Simulation summary

skutterudite CoSb3 was studied in PET-MAD, harmonic, on a structure that the potential relaxed and DFT didn't (remark: without LO-TO splitting), where its highest zone-center phonon equals 263 cm⁻¹. As measured, it has a highest zone-centre phonon of 275 cm⁻¹ (infrared reflectivity).

Within rVV10, diamond-cubic Ge in Fd-3m (remark: without LO-TO splitting) is found to have a highest zone-center phonon of 262 cm⁻¹. Measurements on Ge (Fd-3m) find a highest zone-centre phonon of 301 cm⁻¹ (Raman spectroscopy).